DFT-HSE06 gives TlNO2 (space group Amm2) a calculated smallest direct gap of 3.18 eV. r²SCAN+U+rVV10 gives BiMnO3 (space group Pc) a maximum local moment m_max of 3.49 μB, a Js of 0.75 T, an absolute value of the spin polarization at EF of 100 % and a magnetic energy difference ΔE = E_other − EFM (lowest-energy other order) of 70 meV per magnetic atom. As measured, BiMnO3 (monoclinic perovskite, C2) has an ordered moment of 3.2 μB (for Mn, 20 K, neutron powder diffraction). As measured, BiMnO3 (perovskite) has a saturation moment per atom of 0.72 μB. DFT-r2SCAN predicts that Rh3AgZn4 (space group P4/mmm) has a ΔHf of -0.40 eV/atom. r²SCAN+rVV10 gives Bi2Ge3Te6 (space group R-3m) a ΔHf of -0.13 eV/atom. In the lab, it shows a formation enthalpy of -266.9 kJ/mol, or -0.2515 eV/atom (powder, 298 K, EMF of concentration cells). DFT-PBE predicts that W2OsBe3 (space group P63/mmc) has a magnetic moment per atom of 0.00 Bohr magnetons per atom. DFT-r2SCAN predicts that Sn (space group I-42d) (ISPIN = 1) has a calculated smallest direct gap of 0.35 eV. When Sn (α, Fd-3m) is measured, the band gap is 0.0 eV (0 K). DFT-PBE gives Fe2(PO4)F3 (space group C2) a maximum local moment m_max of 3.54 μB, a Js of 0.00 T and a magnetic energy difference ΔE = E_other − EFM (lowest-energy other order) of -80 meV per magnetic atom. PBEsol+DMFT at 600 K gives CrCl2 (space group P4/mbm) (double counting: following, kelvin: 600) a magnetic-ion character at the poorer band edge in DMFT, set to 0 if gapless or if a wide band determines the gap of 66 % and a mean persistent Cr moment (DMFT) of 4.0 μB. DFT-r2SCAN predicts that Bi2O(SO4)Cl2 (space group C2/c) has a magnetic moment per atom of 0.00 Bohr magnetons per atom. r²SCAN+U gives FeAsO4 (space group P-421m) a maximum local moment m_max of 3.98 μB, a Js of 0.00 T and a magnetic energy difference ΔE = E_other − EFM (lowest-energy other order) of -72 meV per magnetic atom. In experiments on FeAsO4 (P21/c), the ordered moment is 4.01 μB (for Fe, 4.2 K, time-of-flight neutron powder diffraction). r²SCAN+U gives Sr2Pr2NiCrO8 (space group Amm2) a volumetric mass density of 6.32 g/cm3 and an energy above the lowest-energy combination of other phases of -2 meV/atom. DD-r²SCANH with spin-orbit coupling predicts that Ba2VO3N (space group Pnma) has a DD-r²SCANH direct–fundamental gap difference Eg,dir − Eg of 0.15 eV.